SevenNet-0 (machine-learned potential) gives TiMg<sub>2</sub>GeO<sub>6</sub> in #146 a Hill shear modulus of 75.43 GPa, a polycrystalline Young's modulus (Hill) of 195.6 GPa, a highest Gamma-point phonon wavenumber of the calculated cell of 688.2 cm-1, a MgTiO<sub>3</sub>–MgGeO<sub>3</sub> mixing energy (R-3 endmembers as reference) of 24.27 meV/atom, a ν (Hill average) of 0.296 and a v<sub>L</sub> (polycrystal) of 7.822 km s⁻¹.

MACE-MPA-0+D3(BJ) (machine-learned potential) predicts that Zn2InAl2GaO8 in Cm has a Hill shear modulus of 66.60 GPa, a polycrystalline Young's modulus (Hill) of 177.7 GPa, a highest Gamma-point phonon wavenumber of the calculated cell of 729.0 cm-1 and a Zn<sub>2</sub>InAl<sub>3</sub>O<sub>8</sub>–Zn<sub>2</sub>InGa<sub>3</sub>O<sub>8</sub> mixing energy (Cm endmembers as reference) of 11.86 meV/atom.

rigid-ion Morse (force field) predicts that B3 MgO has a Hill shear modulus of 29.96 GPa, a polycrystalline Young's modulus (Hill) of 83.04 GPa, a C11 of 135.6 GPa, a C12 of 114.2 GPa and a C44 of 57.88 GPa. As measured, MgO (Fm-3m) has a shear modulus of 130.2 GPa (experimental value quoted from Sinogeikin and Bass) and a Young's modulus of 300 GPa (298 K).

SevenNet-l3i5 (machine-learned potential) predicts that Ru<sub>2</sub>FeMn<sub>3</sub>As<sub>3</sub> in #38 has a Hill shear modulus of 47.98 GPa, a polycrystalline Young's modulus (Hill) of 131.9 GPa and a highest Gamma-point phonon wavenumber of the calculated cell of 321.8 cm-1.

PET-OMAD-S (machine-learned potential) predicts that Ti2NbVSi8 in C222 has a Hill shear modulus of 114.7 GPa, a polycrystalline Young's modulus (Hill) of 274.4 GPa, a highest Gamma-point phonon wavenumber of the calculated cell of 433.4 cm-1 and a TiVSi<sub>4</sub>–TiNbSi<sub>4</sub> mixing energy (F222 endmembers as reference) of 0.361 meV/atom.

PET-MAD-S 1.6 (machine-learned potential) gives Sn<sub>3</sub>Si<sub>5</sub> in #215 a Hill shear modulus of 36.42 GPa, a polycrystalline Young's modulus (Hill) of 92.00 GPa, a highest Gamma-point phonon wavenumber of the calculated cell of 425.8 cm-1, a mixing energy relative to Si and Sn in the Fd-3m structure of 150.3 meV/atom, a ν (Hill average) of 0.263 and a theoretical Vickers hardness (H<sub>v</sub>, empirical model) of 5.499 GPa.

MACE-MPA-0 (machine-learned potential) predicts that ZnCd<sub>4</sub>MgS<sub>6</sub> in #6 has a Hill shear modulus of 17.47 GPa, a polycrystalline Young's modulus (Hill) of 47.28 GPa, a highest Gamma-point phonon wavenumber of the calculated cell of 327.4 cm-1, a ν (Hill average) of 0.353, a v<sub>L</sub> (polycrystal) of 4.326 km s⁻¹ and a speed of sound (shear waves, polycrystal) of 2.062 km s⁻¹.

PBEsol predicts that Hg<sub>2</sub>TeS in #115 (remark: doubtful) has a Hill shear modulus of 10.72 GPa, a polycrystalline Young's modulus (Hill) of 29.97 GPa, a ν (Hill average) of 0.399, a v<sub>L</sub> (polycrystal) of 2.855 km s⁻¹, a speed of sound (shear waves, polycrystal) of 1.173 km s⁻¹ and a Debye temperature (elastic) of 127.3 K.